compound  symmetry  functional  remark  theoretical band gap Eg [eV]  experiment
lanthanum zirconium oxide La2ZrO5  Pnma  r2SCAN meta-GGA  -  4.6  -
sodium hafnium oxide Na2HfO3  Pnma  HSE06 hybrid DFT  -  5.1  -
ordered Cd0.2Zn0.8S  P3m1  G0W0 with spin-orbit coupling  -  2.8  Cd0.2Zn0.8S (alloy, F-43m): band gap 3.25 eV (film, 190 nm, optical absorption)
strontium copper oxide SrCu2O2  I41/amd  r2SCAN meta-GGA  -  2.1  band gap 3.3 eV (tetragonal, direct)
CuAu-type In0.5Ga0.5As  -  HSE06 hybrid DFT  -  0.7  In0.5Ga0.5As (alloy, F-43m): band gap 0.72 eV (polycrystal, 300 K, direct, n = 5e16 to 2.5e18 cm-3, photoconductivity)
praseodymium nickel telluride Pr3NiTe  Cmcm  r2SCAN meta-GGA  4f levels left out  0.0  -
PbFCl-type LaSF  -  an optimally tuned hybrid with spin-orbit coupling  -  2.9  optical gap 2.8 eV (at an unstated temperature)
calcium titanium oxide Ca6TiO8  Fm-3m  GW (G0W0@r²SCAN)  -  6.1  -
cadmium gallium tin arsenide CdGa2SnAs4  I-42m  r2SCAN meta-GGA  -  0.2  -
Nb7B6C3  Cmmm  r2SCAN meta-GGA  -  0.0  -
double perovskite TaInBa2O6  -  r2SCAN meta-GGA  -  4.8  -
Cu13Ag7  P1  r2SCAN meta-GGA  -  0.0  -